DFT results

We ran rVV10 on CrBr₂ (No. 12) and found that its K0 is 21 GPa.

We ran HSE06 on CsBe₂I₅ (No. 5) and found that its K0 is 8 GPa.

When WIrCu₄ (No. 216) is calculated with GGA-PBEsol, the K0 is 253 GPa.

When Ta₂Ag₂C (No. 166) is calculated with GGA-PBEsol, the K0 is 169 GPa.

We ran GGA-PBEsol on Hf₄Pt₃Pd (No. 6) and found that its K0 is 185 GPa.

When Pt₈Cu (No. 139) (lattice fixed to that of Rh₈Cu) is calculated with PET-OMat-S (machine-learned potential), the K0 is 372 GPa.

We ran GGA-PBEsol on Y₂MnRu₂ (No. 71) and found that its K0 is 111 GPa.

We ran GGA-PBEsol on Pt₂RhCoAl₄ (No. 65) and found that its K0 is 203 GPa.

When CsZn₄Bi₂As (No. 123) is calculated with r²SCAN (remark: doubtful: the cell is unstable against strain in DFT), the K0 is 29 GPa.

We ran GGA-PBEsol on Zr₂TiMg₃ (No. 123) and found that its K0 is 75 GPa.

When Hf₃Ga₂ (No. 127) is calculated with PET-OMat-S (machine-learned potential), the K0 is 122 GPa.

When Nb₄SnC₃ (No. 194) is calculated with PET-OMAD-S (machine-learned potential), the K0 is 197 GPa.

When ordered Cd₀.₆Hg₀.₄Se₀.₈Te₀.₂ (No. 160) is calculated with GGA-PBEsol, the K0 is 49 GPa.

When AlTeF (No. 2) is calculated with r2SCAN+D3(BJ), the K0 is 23 GPa.

When Zr₄HfAlN₆ (No. 12) is calculated with PET-OMat-S (machine-learned potential), the K0 is 147 GPa.

When C15 CaNi2 (Fd-3m) is calculated with MACE-MPA-0 (machine-learned potential), the K0 is 80 GPa.

We ran GGA-PBEsol on ordered Mg₀.₈Zn₀.₂Se₀.₂Te₀.₈ (No. 119) and found that its K0 is 41 GPa.

Measurements on CoAl (Pm-3m) find a bulk modulus of 162 GPa (CsCl type). We ran r²SCAN on CsCl-type CoAl and found that its K0 is 199 GPa.

Measurements on KCN (cubic, Fm-3m) find a bulk modulus of 14.3 GPa (single crystal, 298 K, derived from single-crystal elastic constants). When antiferroelectric KCN is calculated with r²SCAN, the K0 is 18 GPa.

When ordered Hg₀.₇₅Cd₀.₂₅S (No. 38) is calculated with GGA-PBEsol, the K0 is 60 GPa.

We ran r²SCAN on ordered Sr₀.₂₅Ca₀.₇₅O (No. 221) and found that its K0 is 110 GPa.

Experiment gives CdSnO3 (phase not stated) a bulk modulus of 185 GPa. We ran GGA-PBEsol on ilmenite CdSnO₃ and found that its K0 is 144 GPa.

We ran GGA-PBEsol on MnZnF₄ (No. 30) (remark: not the ground state) and found that its K0 is 92 GPa.

When CdHgSe2 (P4/mmm) is calculated with GGA-PBEsol, the K0 is 72 GPa.

When Hf₂Ti₂C₃O (No. 166) (under an applied pressure of 15 GPa) is calculated with PET-OMAD-S (machine-learned potential), the K0 is 282 GPa.

We ran GGA-PBEsol on NbWCu₂Al₄ (No. 21) (ordered C222 structure) and found that its K0 is 152 GPa.

We ran MACE-MPA-0 (machine-learned potential) on Cr₃Co₇ (No. 12) and found that its K0 is 201 GPa.

We ran PET-OMat-S (machine-learned potential) on Ta₅Mn₄Co (No. 123) and found that its K0 is 223 GPa.

Experimentally, HfGeO4 (I41/a) has a bulk modulus of 242 GPa (high-pressure angle-dispersive powder X-ray diffraction). When HfGeO4 (Cmmm) is calculated with HSE06, the K0 is 244 GPa.

We ran PET-OMat-S (machine-learned potential) on Ti₂Fe₂Ir₄CoNi₃Ga₄ (No. 42) and found that its K0 is 176 GPa.

We ran PET-OMat-S (machine-learned potential) on K₂UF₆ (No. 189) and found that its K0 is 45 GPa.

When BeZn3S2Se2 (R3m) is calculated with PET-MAD-S 1.6+D3(BJ) (machine-learned potential), the K0 is 73 GPa.